DFT results

compound & space group & case & experimental value & theory & remark & result \\
\hline
hexagonal lanthanum oxysulfide & - & under 2 GPa pressure & La2O2S (P-3m1) at ambient pressure: volume = 19.70 Å³/atom (diffraction) & DFT-PBEsol & - & mean atomic volume 18.9 A^3/atom \\
NaLi3 & Fm-3m & - & - & PET-OMAD-S (machine-learned potential) & - & mean atomic volume 24.3 A^3/atom \\
zinc silicon nitride & R3m, #160 & - & - & GW (G₀W₀@PBE) & - & computed band gap 1.95 eV \\
InGaN2 & R-3m & -1% biaxial strain in the (0001) plane & - & PBEsol on HSE06 bands with spin–orbit coupling & doubtful & hole mobility perpendicular to the strained plane at 300 K 74.39 cm²/Vs \\
Al2AsSb & P-4m2 & +2% biaxial strain in the (001) plane & - & DFT-PBEsol & - & G$_{Hill}$ 33.02 GPa; Young's modulus (Voigt–Reuss–Hill average) 82.91 GPa; second-order elastic constant C$_{11}$ 104.9 GPa; second-order elastic constant C$_{12}$ 23.64 GPa; second-order elastic constant C$_{13}$ 42.90 GPa \\
Y$_2$HfB$_6$ & R-3m, #166 & - & - & PET-OMAD-S (machine-learned potential) & - & ΔH$_f$ -0.75 eV atom⁻¹ \\
CsCl-type LiAg & Pm-3m & - & - & DFT-r2SCAN & - & resistivity ρ at 300 K 7.7 uOhm cm \\
wurtzite InN & P63mc & at 3 GPa & - & DFT-PBEsol & - & (V − V$_0$)/V$_0$ -2.091 % \\
MoSi2-type OsAl$_2$ & - & biaxially strained by +0.5% in the (110) plane & - & SevenNet-l3i5 (machine-learned potential) & - & energy relative to the unstrained structure 0.641 meV/atom; mean in-plane stress σ$_∥$ (positive = tensile) 1.442 GPa \\
TaWMo$_2$ & P2/m, #10 & - & - & MACE-MPA-0 (machine-learned potential) & - & lowest zone-center optical phonon frequency (negative if imaginary) 136.8 cm^-1 \\
Nb$_2$TaRu$_3$ & P4/mmm, #123 & - & - & DFT-r2SCAN & without LO-TO splitting & highest-frequency Γ mode without LO–TO splitting 214 cm^-1 \\
cubic scandium nitride & - & under 4 GPa pressure & ScN (cubic, Fm-3m) at ambient pressure: density = 4.21 g/cm³ (theoretical density); ScN (rock salt, Fm-3m) at ambient pressure: a = 4.5 Å & DFT-r2SCAN & - & lattice parameter a 4.471 Å; density 4.382 g/cm3; avg. NN distance r$_{NN}$ 2.236 Å; minimum first-shell distance around N 2.236 Å; longest N–X distance (X = first-shell neighbor) 2.236 Å; (V − V$_0$)/V$_0$ -1.791 % \\
rock-salt CaTe & Fm-3m & - & volume = 31.93 Å³/atom (diffraction) & DFT-PBE & - & mean atomic volume 32.6 A^3/atom \\
ScGa$_2$AlN$_4$ & Cmmm, #65 & - & - & PET-OMAD-S (machine-learned potential) & - & bulk elastic modulus 218 GPa \\
zinc-blende ZnS & - & - & band gap = 3.68 eV (cubic, 298 K) & DFT-HSE06 & - & computed band gap 3.49 eV \\
AlBN$_2$ & Cm, #8 & biaxially strained by +1% in the (001) plane & - & HSE06@PBE & - & computed band gap 4.25 eV \\
C15 HfW2 & Fd-3m & +1% uniaxial strain along [111] & - & DFT-r2SCAN & - & resistivity ρ at 300 K 10.7 uOhm cm \\
CsCl-type ruthenium monosilicide & - & ε_[110] = -1.5%, uniaxial & - & PET-OMAD-S (machine-learned potential) & - & energy relative to the unstrained structure 2.395 meV/atom; uniaxial tensile stress (negative in compression) -4.187 GPa \\
Ge$_3$Si & P-4m2, #115 & biaxially strained by -1.5% in the (001) plane & - & DFT-PBE & - & energy relative to the unstrained structure 4.383 meV/atom; mean in-plane stress σ$_∥$ (positive = tensile) -2.085 GPa \\
Li2O & Fm-3m & at 8 GPa & Li2O (antifluorite, Fm-3m) at ambient pressure: highest zone-centre phonon = 520 cm⁻¹ (powder, Raman spectroscopy) & DFT-PBEsol & without LO-TO splitting & highest-frequency Γ mode without LO–TO splitting 586 cm^-1 \\
HfMoCO & P3m1, #156 & in the HfMoCN lattice & - & DFT-r2SCAN & - & N(E) within ~0.2 eV of E$_F$ 0.381 states/eV per atom; average v$_F$ 2.314 10⁵ m/s \\
WVN & P4/nmm & - & - & DFT-PBEsol & - & N(E) within ~0.2 eV of E$_F$ 0.421 states/eV per atom; G$_{Hill}$ 161.9 GPa; Young's modulus (Voigt–Reuss–Hill average) 416.6 GPa; second-order elastic constant C$_{11}$ 575.6 GPa; second-order elastic constant C$_{12}$ 290.0 GPa; second-order elastic constant C$_{13}$ 172.7 GPa \\
rock-salt AgBr & Fm-3m & at 4 GPa & AgBr (Fm-3m) at ambient pressure: Poisson's ratio = 0.399, longitudinal speed of sound = 2.9 km/s, Debye temperature = 140 K (calorimetric, fit at T near theta/2) & DFT-PBEsol & - & isotropic Poisson ratio (VRH) 0.424; v$_L$ (polycrystal) 3.493 km/s; transverse sound velocity v$_t$ of the polycrystalline aggregate 1.269 km/s; Debye temperature (elastic) 154.6 K \\
CuAl & P-6m2, #187 & - & CuAl (C2/m): volume = 14.03 Å³/atom (diffraction) & DFT-r2SCAN & - & mean atomic volume 13.2 A^3/atom \\